Computed values

At the rev-vdW-DF2 level, Bi₂Pb₂Se₅ [#164] (+1% biaxial strain parallel to (0001)) shows a calculated band gap of 0.3 eV.

At the PBEsol level, NbO₄V [#65] (+2.25% biaxial (001) strain at constant perpendicular cell length) (remark: not the ground state) shows a largest spin moment on one atom of 1.102 μB, an energy relative to the unstrained cell of 16.50 meV/atom and a mean in-plane stress, positive in tension of 10.43 GPa.

According to PBEsol, α-GeTe [R3m] (+1.5% biaxial strain in the (0001) plane) has an energy relative to the unstrained cell of 3.478 meV/atom and a mean in-plane stress, positive in tension of 1.440 GPa.

According to LDA, CN₂Ta₂Ti [#187] has a density of states within about 0.2 eV of the Fermi level of 0.680 states/eV per atom and a largest spin moment on one atom of 0.000 μB.

According to r2SCAN, NbO₈Ta₂Ti [#71] (at p = 6 GPa) has a longest distance from O to its first shell of neighbours of 2.051 Å and a change in volume of -2.291 %.

At the rev-vdW-DF2 level, GaN [#194] shows an elastic constant C11 of 335.3 GPa, an elastic constant C12 of 214.9 GPa, an elastic constant C13 of 1.55 GPa, an elastic constant C33 of 20.08 GPa and an elastic constant C44 of -2.40 GPa.

According to PBEsol, Co2NiSi6 [P-3m1] has a lattice constant a of 3.773 Å, a lattice constant c of 9.192 Å, a density of 5.056 g/cm³, a mean distance to the nearest neighbour of 2.283 Å, a shortest distance from Si to its first shell of neighbours of 2.263 Å and a longest distance from Si to its first shell of neighbours of 2.685 Å.

At the PBE level, YMo2Co10 [Immm] shows a largest spin moment on one atom of 1.630 μB.

According to PBEsol, Fe₂Si₃ [#116] (at the lattice parameters of Ru₂Si₃) (remark: doubtful: the gap is so narrow that the bands may be crossed or inverted) has a calculated smallest direct gap of 0.138 eV.

According to PBE+U, HfO₃Pb [#221] (at the lattice parameters of PbTiO₃) has a bulk modulus of 289 GPa. Experiment gives unstrained HfO3Pb (orthorhombic perovskite, Pbam) a bulk modulus of 142 GPa.

According to r2SCAN+rVV10, a nanosheet of Br₂Cd has an electron affinity of 3.6 eV.

At the PBEsol level, Be₃HgS₂Se₂ [#156] shows a mean electron mass of 0.26 electron masses.

According to revTPSS, TiTa2NbC4 [C2/m] (+2% uniaxial strain along [100], other dimensions held) has a calculated band gap of 0.0 eV.

According to PW91, TaCu [P4/mmm] (remark: doubtful: it includes the strain energy of another functional's geometry) has an energy of formation of 0.1 eV per atom.

According to PBE, HfTi2C3 [C2/m] (+1% uniaxial strain along [100]) has an energy relative to the unstrained cell of 1.183 meV/atom and a uniaxial stress, positive in tension of 4.017 GPa.

According to PBEsol, SSe₂Sn₃ [#164] (at p = 3 GPa) has a lattice constant a of 4.094 Å, a lattice constant c of 9.981 Å, a density of 6.261 g/cm³, a mean distance to the nearest neighbour of 2.876 Å, a shortest distance from Se to its first shell of neighbours of 2.917 Å and a longest distance from Se to its first shell of neighbours of 2.921 Å.

According to SevenNet-0 (machine-learned potential), brookite O₂Ti [#61] (+1.5% biaxial strain parallel to (100)) has an energy relative to the unstrained cell of 3.699 meV/atom and a mean in-plane stress, positive in tension of 3.502 GPa.

At the PBEsol level, O₆PbSr₂Zr [#123] (remark: without LO-TO splitting) shows a top optical phonon of 749 cm⁻¹.

At the PBEsol level, IrSi [P213] shows a density of 13.84 g/cm³, a mean distance to the nearest neighbour of 2.468 Å, a lattice constant a of 4.729 Å and a mean distance from the Ir site to its 13 nearest neighbours of 2.723 Å. Measurements on IrSi (Pnma) find a density of 13.1 g/cm³.

According to PBEsol, AgCl₆Cs₂Sc [#123] has a shear modulus (Hill average) of 13.01 GPa, a Young's modulus (Hill average) of 32.91 GPa, an elastic constant C11 of 63.57 GPa, an elastic constant C12 of 18.69 GPa, an elastic constant C13 of 11.07 GPa and an elastic constant C33 of 25.07 GPa.

According to PET-OMAD-S (machine-learned potential), GeO₂ [#62] has a volume of 12 Å³ per atom. When GeO2 (P42/mnm) is measured, the volume is 9.26 Å³/atom (diffraction).

According to LDA, AsMnPt [#189] (spin-polarized, FM) (remark: doubtful: it includes the strain energy of another functional's geometry) has an energy of formation of 0.1 eV per atom.

According to mBJ, GeMg₂N₄Sn [#7] (+2% biaxial (001) strain at constant perpendicular cell length) has a hole mass (harmonic mean over directions) of 0.770 m_e.

At the HSE06@PBE level, Cd₃SeTe₂ [#119] (uniaxial strain ε = -2.4% along [100]) shows a calculated smallest direct gap of 1.194 eV.

According to revPBE, L12 FePd₃ has a net moment of 1.1 μB per atom. As measured, it has a saturation moment per atom of 0.975 μB (Cu3Au type (L1_2)).

At the PBEsol level, Ge₂W [#139] shows a density of 12.20 g/cm³, a mean distance to the nearest neighbour of 2.677 Å, a lattice constant a of 3.306 Å, a lattice constant c of 8.195 Å and a mean distance from the W site to its 10 nearest neighbours of 2.706 Å. Experiment gives it a density of 12.1 g/cm³ (MoSi2 type, X-ray density, Ge-rich limit of homogeneity range, X-ray powder diffraction) and a = 3.32, c = 8.192 Å (powder, diffraction).

At the PBE level, CuGe2N3 [Cmc21] (-1.6% biaxial strain in the (001) plane) shows a lattice constant a of 9.460 Å, a lattice constant b of 5.465 Å, a lattice constant c of 5.289 Å, a density of 6.092 g/cm³, a mean distance to the nearest neighbour of 1.885 Å and a shortest distance from Cu to its first shell of neighbours of 2.022 Å.

At the PBE level, cubic perovskite CaMoO3 [Pm-3m] (at 6 GPa) shows a volume of 12 Å³ per atom. When CaMoO3 (Pnma) at ambient pressure is measured, the volume is 11.84 Å³/atom (diffraction).

According to GFN1-xTB (tight binding), S₆Se₂SnW₃ [#6] (+1% biaxial strain parallel to (001)) has a density of states within about 0.4 eV of the Fermi level of 0.175 states/eV per atom.

At the PET-OMat-S (machine-learned potential) level, CdCoO₂ [#123] (remark: not the ground state) shows a volume of 12 Å³ per atom.

According to r2SCAN, GeN₈Si₅ [#6] has a calculated band gap of 4.7 eV.

At the r2SCAN level, AlGaIn₄N₆ [#8] (uniaxial strain ε = -2.4% along [100]) shows a longest distance from Ga to its first shell of neighbours of 1.967 Å and a mean transverse strain of 0.717 %.